{"compound": "cubic Co2Al3Si", "space_group": "#224", "method": "r2SCAN", "V/N [A^3/atom]": 14.1}
{"compound": "cubic silicon tetrafluoride (SiF4)", "space_group": "#217", "method": "rVV10", "remark": "doubtful: two programs disagree under rVV10", "V/N [A^3/atom]": 15.2, "measured": "volume 15.83 Å³/atom (diffraction)"}
{"compound": "orthorhombic germanium diselenide (GeSe2)", "space_group": "#60", "method": "SG4", "remark": "doubtful: it relaxed to a cell whose proportions differ from the given one's by over 8%", "V/N [A^3/atom]": 21.1}
{"compound": "tetragonal MoRuAu", "space_group": "#107", "method": "OFR2", "V/N [A^3/atom]": 15.5}
{"compound": "In4GaAsSb4", "space_group": "R3m", "method": "rMS-RPBEl", "V/N [A^3/atom]": 33.2}
{"compound": "tetragonal thallium lead iodide (TlPbI3)", "space_group": "#140", "method": "PBEsol", "V/N [A^3/atom]": 43.9, "measured": "TlPbI3 (Cmcm): volume 40.81 Å³/atom (diffraction)"}
{"compound": "tetragonal BaAuIn3", "space_group": "#107", "method": "HISS", "V/N [A^3/atom]": 27.7}
{"compound": "monoclinic Rb2KInI2Br2", "space_group": "#10", "method": "r²SCAN0+SOC", "V/N [A^3/atom]": 43.3}
{"compound": "ZnCdO2", "space_group": "P-6m2", "method": "r2SCAN", "V/N [A^3/atom]": 13.5}
{"compound": "MgCu2SiS3Se", "space_group": "Cm", "method": "SevenNet-0 (machine-learned potential)", "V/N [A^3/atom]": 19.8}
{"compound": "NiAs-type titanium monoselenide", "space_group": "#194", "system": "biaxial ε_∥ = +2%, (11-20) plane", "method": "PET-MAD-S 1.6 (machine-learned potential)", "V/N [A^3/atom]": 17.7, "measured": "unstrained TiSe (P63/mmc): volume 17.06 Å³/atom (diffraction)"}
{"compound": "orthorhombic LaYPtGe", "space_group": "#38", "method": "PBEsol", "V/N [A^3/atom]": 23.8}